In the lab, Fe0.6Ni0.4 (alloy, Fm-3m) shows an ordered moment of 2.44 μB (polycrystal, for Fe, 298 K, disordered, neutron scattering). optB88-vdW+SOC predicts that Fe3Ni2 in P-3m1 has a density of states within about 0.2 eV of the Fermi level of 1.042 states/eV per atom, a largest spin moment on one atom of 2.759 μB and a largest orbital moment on one atom, in size of 0.072 μB.

r2SCAN+D3(BJ) gives orthorhombic tantalum diselenide in Fmm2, orthorhombic (+1% biaxial strain in the (010) plane) a density of states within about 0.2 eV of the Fermi level of 0.786 states/eV per atom, a mean Fermi velocity of 2.670 10⁵ m/s, an energy relative to the unstrained cell of 3.064 meV/atom and a mean in-plane stress, positive in tension of 2.145 GPa.

MS2 predicts that NiAs-type niobium monosulfide (at 5 GPa) has a density of states within about 0.2 eV of the Fermi level of 0.655 states/eV per atom and a mean Fermi velocity of 5.488 10⁵ m/s.

DFT-HSE06 predicts that tetragonal TaNbPd in P4/nmm, tetragonal has a density of states within about 0.2 eV of the Fermi level of 0.569 states/eV per atom.

DFT (LDA) gives trigonal CaYLi₂Pb₂ in P3̄m1, trigonal a density of states within about 0.2 eV of the Fermi level of 0.467 states/eV per atom.

DFT-r2SCAN predicts that tetragonal NbAg₃ in P4/nmm, tetragonal (-1.5% uniaxial strain along [001]) has a density of states within about 0.2 eV of the Fermi level of 0.427 states/eV per atom, an energy relative to the unstrained cell of 1.421 meV/atom and a uniaxial stress, positive in tension of -1.608 GPa.

DFT-r2SCAN gives orthorhombic NbGeO₄ in Cmmm, orthorhombic (+2% biaxial strain in the (001) plane, other dimensions held) a density of states within about 0.2 eV of the Fermi level of 0.248 states/eV per atom and a mean in-plane stress, positive in tension of 10.53 GPa.

vdW-DF-cx predicts that monoclinic CoPtV₂Si₄ in Pm, monoclinic has a density of states within about 0.2 eV of the Fermi level of 0.492 states/eV per atom, a spin polarisation near the Fermi level of 5.74 % and a largest spin moment on one atom of 0.260 μB.

In the lab, CoPt3 (Pm-3m) shows an ordered moment of 1.64 μB (for Co, polarized neutron diffraction). optPBE-vdW predicts that orthorhombic CoPt₃ in Cmmm, orthorhombic has a density of states within about 0.2 eV of the Fermi level of 1.291 states/eV per atom, a mean Fermi velocity of 3.346 10⁵ m/s, a spin polarisation near the Fermi level of -46.58 %, a largest spin moment on one atom of 1.954 μB and an orbital moment of the most magnetic element of 0.069 μB.

PBEsol+SOC predicts that HfTiP in P-62m (+1% uniaxial strain along [11-20]) has a density of states within about 0.2 eV of the Fermi level of 0.915 states/eV per atom.

rev-vdW-DF2 gives trigonal Ta₂MoS₄Te₂ in P3m1, trigonal a density of states within about 0.2 eV of the Fermi level of 0.686 states/eV per atom.

OFR2 predicts that orthorhombic TiRuNi₃In₃ in Amm2, orthorhombic has a density of states within about 0.2 eV of the Fermi level of 0.698 states/eV per atom.

r2SCAN-L gives orthorhombic CdGa₃ in Cmmm, orthorhombic a density of states within about 0.2 eV of the Fermi level of 0.341 states/eV per atom and a mean Fermi velocity of 12.01 10⁵ m/s.

DFT-HSE06 predicts that orthorhombic nickel trialuminide in Pmmm, orthorhombic (-0.8% biaxial strain in the (010) plane) has a density of states within about 0.2 eV of the Fermi level of 0.301 states/eV per atom and a mean Fermi velocity of 9.835 10⁵ m/s.

HSEsol predicts that D022 VAl3 in I4/mmm (-1% biaxial strain in the (110) plane) has a density of states within about 0.2 eV of the Fermi level of 0.113 states/eV per atom.

DFT-r2SCAN gives tetragonal Co₂Pd₂Ni in I4mm, tetragonal a density of states within about 0.2 eV of the Fermi level of 0.919 states/eV per atom, a spin polarisation near the Fermi level of -65.04 %, a largest spin moment on one atom of 2.104 μB and an orbital moment of the most magnetic element of 0.094 μB.

LAK predicts that Y2Ni4InSi3 in P-4m2 has a density of states within about 0.2 eV of the Fermi level of 0.552 states/eV per atom.

r2SCAN+SOC gives hexagonal U₂NiAgSn₂ in P6̄m2, hexagonal a density of states within about 0.2 eV of the Fermi level of 1.066 states/eV per atom, a largest spin moment on one atom of 2.612 μB and a largest orbital moment on one atom, in size of 1.063 μB.

DFT-r2SCAN gives rhombohedral Y₄SeO₂ in R3̄m, rhombohedral (-0.5% biaxial strain in the (11-20) plane) a density of states within about 0.2 eV of the Fermi level of 0.431 states/eV per atom, an energy relative to the unstrained cell of 0.582 meV/atom and a mean in-plane stress, positive in tension of -0.958 GPa.

WC predicts that monoclinic Fe₃Pt₂Ni in C2/m, monoclinic (at 9 GPa) has a density of states within about 0.2 eV of the Fermi level of 0.731 states/eV per atom, a spin polarisation near the Fermi level of -37.11 % and a largest spin moment on one atom of 2.715 μB.

PBEsol+SOC gives FePd4In5 in P4/mmm a density of states within about 0.2 eV of the Fermi level of 0.569 states/eV per atom, a largest spin moment on one atom of 1.961 μB and a largest orbital moment on one atom, in size of 0.096 μB.

HSE12s gives tetragonal CaYFe₂O₅ in P4/mmm, tetragonal (on the lattice of BaYFe2O5) a density of states within about 0.2 eV of the Fermi level of 0.053 states/eV per atom, a spin polarisation near the Fermi level of -100 % and a largest spin moment on one atom of 4.053 μB.

MS2 gives GeSi7 in R-3m a density of states within about 0.2 eV of the Fermi level of 0.431 states/eV per atom.

MS-B86bl predicts that orthorhombic MgSnSTe in Amm2, orthorhombic has a density of states within about 0.2 eV of the Fermi level of 0.020 states/eV per atom.

WC gives a two-dimensional structure of vanadium(III) oxychloride a density of states within about 0.2 eV of the Fermi level of 0.891 states/eV per atom, a spin polarisation near the Fermi level of 100 % and a largest spin moment on one atom of 1.510 μB.

DFT-HSE06 gives monoclinic AuSb in P2₁/m, monoclinic a density of states within about 0.2 eV of the Fermi level of 0.371 states/eV per atom and a mean Fermi velocity of 11.52 10⁵ m/s.

DFT-r2SCAN predicts that α-tantalum hemicarbide in P3̄m1, trigonal (-1.5% biaxial strain in the (11-20) plane) has a density of states within about 0.2 eV of the Fermi level of 0.230 states/eV per atom, an energy relative to the unstrained cell of 11.45 meV/atom and a mean in-plane stress, positive in tension of -8.867 GPa.

DFT-HSE06 gives tetragonal Ti₄IrAl₅ in P4/mmm, tetragonal a density of states within about 0.2 eV of the Fermi level of 0.447 states/eV per atom.

DFT-HSE06 predicts that cubic Ti₃Sn in Pm3̄m, cubic (-1.2% biaxial strain in the (110) plane) has a density of states within about 0.2 eV of the Fermi level of 0.825 states/eV per atom, an energy relative to the unstrained cell of 4.321 meV/atom and a mean in-plane stress, positive in tension of -3.271 GPa.

r2SCAN+D3(BJ)-ATM predicts that V2Ga in Cmcm has a density of states within about 0.2 eV of the Fermi level of 0.675 states/eV per atom.

LDA+SOC gives rhombohedral Zr₂AgGa₃ in R3̄m, rhombohedral a density of states within about 0.2 eV of the Fermi level of 0.581 states/eV per atom.

DFT (LDA) gives trigonal InGaAsSb in P3m1, trigonal (on the lattice of InGaPSb) a density of states within about 0.2 eV of the Fermi level of 0.125 states/eV per atom.